As measured, YN (Fm-3m) has a volume of 14.50 Å³/atom (diffraction).
Task: estimate the PBE result for rock-salt YN (Fm-3m).
Answer: mean atomic volume 14.7 Å^3/atom

Experiment gives GaN (P63mc) at ambient pressure a shear modulus of 123 GPa (isotropic average of measured elastic constants), a Young's modulus of 295 GPa (nanoindentation), a C11 of 390 GPa (single crystal, 300 K) and a C12 of 145 GPa (298 K). Experiment gives GaN (wurtzite, P63mc) at ambient pressure a C13 of 106 GPa.
Task: estimate the PBEsol result for hexagonal GaN (under 12 GPa pressure).
Answer: arithmetic mean of the Voigt and Reuss shear moduli 107.1 GPa, aggregate Young's modulus Y (VRH) 279.7 GPa, C11 395.9 GPa, C12 181.9 GPa and C13 141.4 GPa

Q: What does PBE give for KNaF₂ (P4/mmm)?
A: The mean atomic volume is 17.0 Å^3/atom.

Task: estimate the SevenNet-0 (machine-learned potential) result for AuBaAs (P-6m2).
Answer: formation energy from the elements -0.96 eV per atom

Task: estimate the GLLB-SC result for antifluorite Li₂Te (under uniaxial strain of +2.4% in the [111] direction).
Answer: electron band mass 0.37 m0

Q: What does r²SCAN give for tetragonal YC₂?
A: The DOS near EF (about ±0.2 eV) is 0.248 states/eV per atom, the average Fermi velocity is 9.540 10⁵ m/s, the direction-averaged ωp is 6.974 eV, the bare in-plane plasma frequency ωp,ab is 6.399 eV, the bare c-axis plasma frequency ωp,c is 8.001 eV and the direction-averaged ρλ is 10.65 10⁻¹⁶ Ω m².

Measurements on unstrained GaP (F-43m) find a volume of 20.24 Å³/atom (diffraction).
Task: estimate the GFN1-xTB (tight binding) result for zinc-blende GaP (+0.75% isotropic strain within the (001) plane).
Answer: mean atomic volume 22.7 Å^3/atom

Q: What does r²SCAN give for tetragonal PbTiO3 (P4mm) (+2% biaxial strain in the (001) plane) (remark: doubtful)?
A: The electron band mass is 0.85 m0.